| Compound | Space group | Case | Theory | Remark | Volume [Å³ per atom] | experimental value |
|---|---|---|---|---|---|---|
| Ba2 O6 Sn1 Ti1 | Pmm2 | (010) plane strained biaxially by +1% | PET-OMat-S (machine-learned potential) | - | 14.3 | - |
| TiSiC2 | P3m1 | - | PBE | - | 11.8 | - |
| ordered CuI$_{0.25}$Cl$_{0.75}$ | P-43m | (111) plane strained biaxially by -1% | r2SCAN | - | 20.9 | - |
| Pd3La3TlGa2 | P-6 | - | PBE | - | 23.4 | - |
| Ag1 Cu1 O1 | Cmcm | (100) plane strained biaxially by -1.5% | PET-OMat-S (machine-learned potential) | - | 13.9 | - |
| ZnTe | F-43m | -2% biaxial strain in the (110) plane | SevenNet-l3i5 (machine-learned potential) | - | 28.9 | unstrained ZnTe (F-43m): volume 28.22 Å³/atom (diffraction) |
| Nb1 S5 Ta1 | Amm2 | under 1.5 GPa | PET-OMat-S (machine-learned potential) | - | 24.3 | - |
| ordered CoGe$_{0.4}$Si$_{0.6}$ | P4/mmm | (001) plane strained biaxially by +2.25% | PBEsol | - | 11.1 | - |
| B2 SiRu | - | - | MACE-MPA-0 (machine-learned potential) | - | 12.6 | - |
| Ge1 Ti1 W1 | C2/m | - | PBEsol | - | 15.9 | - |
| ordered Sn$_{0.5}$Ge$_{0.5}$C$_{7}$ | P-4m2 | (001) plane strained biaxially by -0.5% | LDA | - | 7.2 | - |
| HfSnSe4 | P2/m | at 4 GPa | PBE+D3(BJ) | - | 23.0 | - |
| Ca3 Se1 Si1 | P3m1 | - | PET-OMat-S (machine-learned potential) | - | 29.0 | - |
| rhombohedral Al4C3 | R-3m | +4.5% biaxial strain in the (0001) plane | revPBE | - | 12.7 | unstrained Al4C3 (R-3m): volume 11.42 Å³/atom (diffraction) |
| Ge1 S4 Sb2 | R-3m | - | r2SCAN | - | 23.4 | - |
| Cs3TaO8 | I-42m | - | vdW-DF-cx | - | 18.7 | - |
| Ge1 Ni1 Pt1 Si1 | Pmn2$_{1}$ | under uniaxial strain of -1.5% in the [010] direction | MACE-MPA-0 (machine-learned potential) | - | 14.5 | - |
| Ag4 As2 Sr1 | R-3m | - | PBE | - | 21.4 | - |
| O2 Ta1 | I4$_{1}$/amd | - | PBEsol | - | 11.7 | O2 Ta1 (I41/a): volume 11.31 Å³/atom (diffraction) |
| Mg2 O12 Sb3 Ta1 | Cmm2 | - | r2SCAN | - | 11.3 | - |
| t-Te | - | under 1.5 GPa | PBE+D3 | - | 32.1 | Te (P3121) at ambient pressure: volume 33.99 Å³/atom (diffraction) |
| Zn3S2Se | C222 | - | Stillinger-Weber (force field) | doubtful: it relaxed to a cell whose proportions differ from the given one's by over 8% | 19.5 | - |
| Ge1 Ni2 Si3 Ti2 | Pm | (001) plane strained biaxially by +1% | PBE | - | 14.3 | - |
| Nb1 Pt1 Se2 Te2 | P2/m | - | LDA | doubtful: it relaxed to a cell whose proportions differ from the given one's by over 8% | 23.4 | - |
| B2 FeAl | - | under 2.5 GPa | PBEsol | - | 11.4 | FeAl (Pm-3m) at ambient pressure: volume 12.32 Å³/atom (diffraction) |
| S2 Sn1 | I4/m | - | SevenNet-0 (machine-learned potential) | - | 28.2 | - |
| ordered Si$_{0.5}$Ge$_{0.5}$ | R-3m | - | Tersoff (force field) | - | 21.3 | - |
| Cd1 Pb1 S2 | P3m1 | - | PBE | - | 30.7 | - |
| In3Al2N5 | Imm2 | - | MACE-MPA-0 (machine-learned potential) | - | 13.5 | - |
| Bi1 Cr2 O6 P1 | R3 | - | PBE | not the ground state | 12.5 | - |
| Eu5PbGe5 | P-6m2 | - | PBE+U | - | 27.9 | - |
| SnSi4 | R3m | - | GFN1-xTB (tight binding) | - | 23.7 | - |